Task: estimate the r²SCAN+rVV10 result for trigonal ordered Mg0.2Zn0.8Te [P3m1].
Answer: calculated energy band gap 1.8 eV

Q: What does DFT-r2SCAN give for a (10-12)-oriented surface of hexagonal CuGaMn [P63/mmc]?
A: The surface formation energy is 1.3 J/m^2.

Task: estimate the DFT-r2SCAN result for a neutral C vacancy (V_C) in hexagonal C3GaZr4 [P63/mmc].
Answer: total magnetic moment difference (cell with one vacancy minus perfect cell) 0.00 Bohr magnetons

Q: What does BEEF-vdW give for tetragonal BeN4Si2Zn [I-4] (compare: mixture)?
A: The DFT formation energy E_form (BEEF-vdW) is -0.896 eV atom⁻¹, the Bayesian error estimate for the energy of formation (BEEF-vdW) is 0.174 eV atom⁻¹, the spread of ΔE = E − E(competing-phase mixture) is 15 meV per atom and the fraction of the ensemble in which it is lower in energy than the mixture of competing phases is 0.00 %.

Q: What does the study of adsorption in HSE06+D4 (starting from r²SCAN's structures) give for a (110)-oriented surface of tetragonal BeHgTe2 [I-42d] (slab: large) (remark: at this coverage)?
A: The H* adsorption energy ΔE_ads (hybrid DFT, HSE06+D4) is 1.30 eV.

Q: What does DFT-r2SCAN give for hexagonal Ge3RhSm2 [P63/mmc]?
A: The ΔEf is -0.9 eV atom⁻¹.

Q: What does DFT-r2SCAN give for Bi6TeO12 [R-3]?
A: The magnetic moment is 0.0 μB per atom.

Task: estimate the an estimate of Ce³⁺'s light (r²SCAN+U ΔSCF and a learned potential's force constants) result for monetite (CaHO4P) [P1].
Answer: predicted Stokes shift ΔS of the Ce³⁺ activator 0.22 eV and predicted full width at half maximum of each of the two Ce³⁺ emission sub-bands at 300 K 197 meV

Task: estimate the r²SCAN+rVV10 result for a neutral S vacancy (V_S) in tetragonal ordered ZnTe0.8S0.2 [I-4] (sulfur-rich environment).
Answer: E_form 3.9 eV

Q: What does DFT-r2SCAN give for Sr2(PO4)I [P21/c]?
A: The incompressibility is 33 GPa.

Task: estimate the DFT-r2SCAN result for a (101)-oriented surface of tetragonal As4BeSi2Zn [I-4].
Answer: surface formation energy 1.0 J/m^2

Q: What does DFT-r2SCAN give for triclinic Ca7F48GaNb8 [P-1]?
A: The theoretical density is 2.81 g/cc, the decomposition energy (negative if stable) is 46 meV per atom, the atomisation energy per atom is 5.27 eV atom⁻¹ and the D(EF) is 0.33 per eV per atom.

Q: What does DFT-r2SCAN give for orthorhombic O5PbTi2 [Pmmn]?
A: The calculated energy band gap is 2.7 eV.

Q: What does DFT-PBEsol give for Sc15VC8 [P3m1]?
A: The largest site-resolved magnetic moment is 0.37 Bohr magnetons, the magnetization is 0.00 T, the modulus of the electron spin polarization P(EF) is 0.00 % and the energy by which FM order is favored over the best competing order is -5 meV per magnetic atom.

Task: estimate the DFT-HSE06 result for Al2MgO4 spinel.
Answer: calculated smallest direct gap 7.27 eV

Task: estimate the r²SCAN+rVV10 result for P4O6 [I-43m].
Answer: calculated smallest direct gap 3.75 eV

Q: What does DD-r²SCANH with spin-orbit coupling give for tetragonal NaORb [P4/nmm]?
A: The calculated energy band gap is 5.5 eV.

Task: estimate the r²SCAN+rVV10 result for Ca2Pd4Al3 [Cmce].
Answer: calculated energy band gap 0.0 eV

Q: What does r²SCAN+U give for orthorhombic Ba24Mn7O40Sb [Imm2]?
A: The ΔEf is -2.6 eV atom⁻¹.

Q: What does DFT-r2SCAN give for a (110)-oriented surface of tetragonal Si4W3 [I4/mmm]?
A: The surface formation energy is 2.4 J/m^2.

Q: What does DFT-r2SCAN give for a (21-31)-oriented surface of hexagonal GaNi2 [P63/mmc] (spin polarization neglected)?
A: The vacuum work function is 4.7 eV.

Experiment gives CoO3Sr (Pm-3m) a density of 5.605 g/cm³ (perovskite, from unit-cell volume).
Task: estimate the DFT-r2SCAN result for cubic perovskite CoO3Sr.
Answer: theoretical density 5.88 g/cc, decomposition energy (negative if stable) 95 meV per atom, atomisation energy per atom 4.95 eV atom⁻¹ and D(EF) 0.52 per eV per atom

Task: estimate the DFT-r2SCAN result for a (100)-oriented surface of orthorhombic OZr6 [P2221].
Answer: vacuum work function 3.5 eV

Task: estimate the DFT-r2SCAN result for a (10-2)-oriented surface of monoclinic GaIr3La6 [P21/m].
Answer: surface formation energy 0.8 J/m^2